orthorhombic molybdenum diboride in Pmmn
functional: r²SCAN
mass per unit volume: 6.84 g cm⁻³
cohesive energy (E_coh): 6.35 eV atom⁻¹
electronic density of states at the Fermi level N(EF): 0.173 per eV per atom
measured: MoB2 (phase not stated): density 7.7 g/cm³, cohesive energy 446.1 kcal/mol (derived from the formation enthalpy)

SrNiZnSi in Cmcm
functional: r²SCAN
E_form: -0.4 eV atom⁻¹

tetragonal Cl2F4PtRb2 in I4/mmm
functional: r2SCAN+rVV10
mass per unit volume: 4.83 g cm⁻³
energy above the lowest-energy combination of other phases: 31 meV per atom
cohesive energy (E_coh): 3.66 eV atom⁻¹

orthorhombic Rb3NbO4 (rubidium niobium oxide) in Pmn21
functional: r²SCAN
hydrostatic piezoelectric strain constant: 8.2 pC/N
minimum principal converse piezoelectric coefficient d with the field along the polar axis: -19.3 pC/N
largest shear component of the piezoelectric tensor dij: 52.9 pC/N
maximum thickness-shear electromechanical coupling coefficient k²: 25.8 %

Ag3GeS3Cl in P21
functional: r2SCAN+rVV10
net magnetization: 0.0 μB per atom

rhombohedral Li4TcRhSi2 (lithium technetium rhodium silicide) in R3m
functional: r²SCAN
net magnetization: 0.0 μB per atom

HfNb4C3N2 in R-3m
functional: LDA
TD-DFT optical penetration depth δp at λ = 30.4 nm: 6.0 nm
TD-DFT optical penetration depth δp at λ = 58.4 nm: 6.6 nm
reflectance at a wavelength of 30.4 nm from time-dependent density functional theory: 4.17 %
reflectance at a wavelength of 58.4 nm from time-dependent density functional theory: 30.8 %

orthorhombic Li-Ca-Tl compound LiCaTl in Pnma
functional: r2SCAN, for the best-conducting or the mean polarisation
lowest plasmon energy (best-conducting or mean polarization): 10.08 eV

trigonal LiRhSSe in P3m1, temperature: 300, bands: hse06, carriers: holes, doping: 19
functional: AMSET without the carriers' screening of phonons (r2SCAN's bands fitted to HSE06's, without spin-orbit coupling)
thermoelectric power from AMSET for 10¹⁹ holes/cm³ at 300 K: 513 uV/K

Sr2PdTl in Amm2
functional: r²SCAN
volume: 32 Å³/atom

LiAlSe2 in Pna21
functional: HSE06 with spin-orbit coupling
Eg^dir − Eg (HSE06+SOC): 0.00 eV
overall single-axis fraction of the VBM spin texture (HSE06): 100 %
valley splitting at the valence band maximum (HSE06): 0.000 meV

orthorhombic LiNOSi in Pnma
functional: r²SCAN
volume: 10 Å³/atom

monoclinic YAgS2 (yttrium silver sulfide) in P21/c
functional: r²SCAN
ε(0): 18

Sr2Mg(BO3)2 in C2/m
functional: r²SCAN
net magnetization: 0.0 μB per atom

trigonal Li2ZrP2 (lithium zirconium phosphide) in P-3m1, temperature: 600, doping: 21
functional: scattering in proportion to the density of states in r2SCAN with spin-orbit coupling
Seebeck coefficient α with DOS-proportional scattering at an n-type doping level of 10²¹ cm⁻³ and 600 K: -24 uV/K
Seebeck coefficient at 600 K and a hole concentration of 10²¹ cm⁻³ with a scattering rate proportional to the density of states: 26 uV/K

tetragonal AsBi2NbO8 in I-4
functional: r²SCAN
volume: 13 Å³/atom

trigonal calcium magnesium nitride in P-3m1
functional: r²SCAN
mass per unit volume: 2.97 g cm⁻³
energy above the lowest-energy combination of other phases: -48 meV per atom
cohesive energy (E_coh): 4.00 eV atom⁻¹

NaLi2NbSe4 in P-1
functional: r2SCAN+rVV10
net magnetization: 0.0 μB per atom

rhombohedral NaTaMoO6 (sodium tantalum molybdenum oxide) in R3
functional: r²SCAN
net magnetization: 0.0 μB per atom

AgBiO2 in R-3m
functional: r²SCAN
E_form: -0.8 eV atom⁻¹

rhombohedral ordered BSe0.5S0.5 in R-3m
functional: r²SCAN
mass per unit volume: 3.49 g cm⁻³
cohesive energy (E_coh): 4.78 eV atom⁻¹

layered LiCrO2 in R-3m
functional: r2SCAN+U
bulk modulus B: 138 GPa
G: 87 GPa
Young's modulus E: 216 GPa
measured: bulk modulus 161 GPa (powder, 300 K, synchrotron X-ray diffraction in a diamond anvil cell with neon)

orthorhombic Ba5Zn44P10 (barium zinc phosphide) in Cmmm
functional: r²SCAN
E_form: -0.3 eV atom⁻¹

monoclinic Br4KSb in C2/c
functional: r2SCAN+rVV10
volume: 34 Å³/atom

tetragonal GeHgTe5 in I-4
functional: r2SCAN+rVV10
lowest optical phonon frequency at Γ: 26 cm^-1
frequency of the highest optical mode at the Γ point (LO–TO splitting included): 223 cm^-1

hexagonal Au3GaSb2 (gold gallium antimonide) in P-62m
functional: r2SCAN+rVV10
solar-weighted absorptance of a planar surface: 25 %
quasi-static Q_LSPR (−ε1/ε2) at 633 nm: 0.70
reflectance (633 nm): 72 %
daylight transmittance at a film thickness of 10 nm: 19 %
polarised reflectance contrast ΔR at 633 nm: 1 points
imaginary part of the interband dielectric function averaged over 800–2500 nm: 66.8

rhombohedral IKO6Sr2 in R-3
functional: r2SCAN+rVV10
theoretical band gap Eg: 3.7 eV

triclinic PbBiVO5 (lead bismuth vanadium oxide) in P-1
functional: HSE06
theoretical Eg^dir: 4.06 eV

CsPbH in R-3m
functional: HSE06 with spin-orbit coupling
HSE06+SOC band gap: 0.35 eV
HSE06 topological band gap: 0.35 eV

orthorhombic dipotassium peroxide in Immm
functional: HSE06
theoretical band gap Eg: 3.9 eV

monoclinic AsCs2TeTl in C2/m
functional: r²SCAN
mass per unit volume: 4.95 g cm⁻³
energy above the lowest-energy combination of other phases: 108 meV per atom
cohesive energy (E_coh): 2.40 eV atom⁻¹

half-Heusler PtSnTh
functional: r2SCAN, of the electrons alone
index of refraction (n): 4.684
optical anisotropy Δn: 0.000